Simulation summary

Formula, Symmetry, Theory, Remark, Formation energy per atom [eV atom⁻¹], lab value
Cd2AsI, "R3m, no. 160", r²SCAN+D3(BJ), -, -0.4, -
AgCuI2 (silver copper iodide), "P3m1, no. 156", r2SCAN, -, -0.4, -
willemite-II Si3N4, I-43d, PBEsol, -, -1.1, "Si3N4 (β, P63): formation enthalpy = -827.8 kJ/mol"
Al4Se3S, P3m1, r²SCAN+D3(BJ), -, -0.9, -
intermetallic Ru3Al4, "Cm, no. 8", PBEsol, -, -0.4, -
Al2TaSbO8, P2, r²SCAN+rVV10, doubtful: it includes the strain energy of another functional's geometry, -2.9, -
In3GaTe4 (indium gallium telluride), "I422, no. 97", r2SCAN, doubtful: it includes the strain energy of another functional's geometry, -0.3, -
TaNb2C3, I4/mmm, PBE, -, -0.6, -
SnSi7 (tin silicide), "Amm2, no. 38", r2SCAN, -, 0.1, -
NaSb (sodium antimonide), "Fm-3m, no. 225", PBE+D3(BJ), -, 0.2, NaSb (P21/c): formation enthalpy = -66.11 kJ/mol (selected value of Hultgren et al.)
Pb6SiC5, Cm, PBEsol, -, 1.1, -
Ca2TiCrO6, P4/mmm, PBE, -, -2.7, -